First-principles data

Within SCAN, Ag2Al2Se2TeS (P1) (at 2 GPa) is found to have a calculated band gap of 1.79 eV.
BrCl5Cs2Mn (I4mm, tetragonal) was studied in r2SCAN+rVV10, where its volume equals 29.2 Å³/atom.
Within SG4, FrK2F3 (P-3m1) is found to have a lowest optical phonon at the zone centre (negative if imaginary) of 48.29 cm⁻¹, a mean electronic relative permittivity of 2.249, a long-wavelength refractive index (mean over directions) of 1.500 and a birefringence (extraordinary less ordinary index) of -0.036.
Within r²SCAN, AsF6K (R-3, rhombohedral) (under uniaxial strain of -1.5% in the [0001] direction) (remark: without LO-TO splitting) is found to have a top optical phonon of 679 cm-1. Measurements on unstrained AsF6K (R-3) find a highest zone-centre phonon of 703 cm⁻¹ (powder, infrared absorption).
Within HSE, MgTe (F-43m) (+2.4% biaxial strain in the (001) plane, other dimensions held) is found to have a calculated smallest direct gap of 2.986 eV. In experiments on unstrained MgTe (F-43m), the band gap is 3.6 eV.
Within rSCAN, Al2Co3Ga (P-3m1, trigonal) is found to have a density of states within about 0.4 eV of the Fermi level of 0.503 states/eV per atom.
Within DFT-LDA, Cd2MgS2Te (P3m1, trigonal) is found to have an energy of formation of -0.77 eV/atom.
Within HSE, CdGaZn2 (P4/mmm, tetragonal) (remark: without LO-TO splitting) is found to have a top optical phonon of 237 cm-1.
In2MgSSeTe2 (P1, triclinic) was studied in GGA-PBEsol, where its volume equals 30.6 Å³/atom.
Within GFN1-xTB (tight binding), ordered InP0.4As0.6 (I-4m2, tetragonal) is found to have a lowest optical phonon at the zone centre (negative if imaginary) of 13.00 cm⁻¹.
Within BEEF-vdW, SbNO (Cc) (+0.5% biaxial strain in the (001) plane) is found to have a lowest optical phonon at the zone centre (negative if imaginary) of 128.3 cm⁻¹.
Within HSE, Al5Cu (Pmmm, orthorhombic) is found to have a density of states within about 0.2 eV of the Fermi level of 0.293 states/eV per atom.
SrPdMg (P-6m2) was studied in vdW-DF3-opt1, where its density of states within about 0.2 eV of the Fermi level equals 0.433 states/eV per atom and its mean Fermi velocity equals 6.404 10⁵ m/s.
Within WC, AlPd2Y (P63/mmc, hexagonal) (sheared by +2.25% between the [11-20] and [1-100] axes) is found to have a density of states within about 0.2 eV of the Fermi level of 0.567 states/eV per atom.
Within GGA-PBEsol, GeMg2Se4 (Fd-3m, cubic) (under 1.5 GPa) is found to have a volume of 22.3 Å³/atom.
InNTi3 (Pmmm, orthorhombic) (lattice fixed to that of Zr3InN) was studied in mBEEF, where its density of states within about 0.2 eV of the Fermi level equals 0.811 states/eV per atom.
RuV2 (P-3m1, trigonal) (lattice fixed to that of Ta2Ru) was studied in SCAN, where its density of states within about 0.2 eV of the Fermi level equals 0.644 states/eV per atom.
SiGe (P21) was studied in GGA-PBEsol, where its volume equals 19.0 Å³/atom.
Within r²SCAN, FeGaPb (F-43m, cubic) (remark: not the ground state) is found to have a density of states within about 0.2 eV of the Fermi level of 0.603 states/eV per atom, a mean Fermi velocity of 6.674 10⁵ m/s, a spin polarisation near the Fermi level of -38.96 % and a largest spin moment on one atom of 2.595 μB.
CaIrLa (P3m1, trigonal) was studied in HSE, where its energy of formation equals -0.44 eV/atom.
Within r²SCAN, Nb (Fddd, orthorhombic) (+1.5% (010) biaxial strain) (remark: doubtful) is found to have an energy relative to the unstrained cell of 4.482 meV/atom.
Within GGA-PBEsol, O4SnZn2 (I-42m, tetragonal) is found to have a volume of 14.3 Å³/atom.
Within TM, O4PtS (I-4, tetragonal) is found to have a mean electron mass of 6.64 m_e.
O2Rb2Zn (I4/mmm, tetragonal) was studied in r²SCAN, where its hole mass (harmonic mean over directions) equals 2.251 m_e.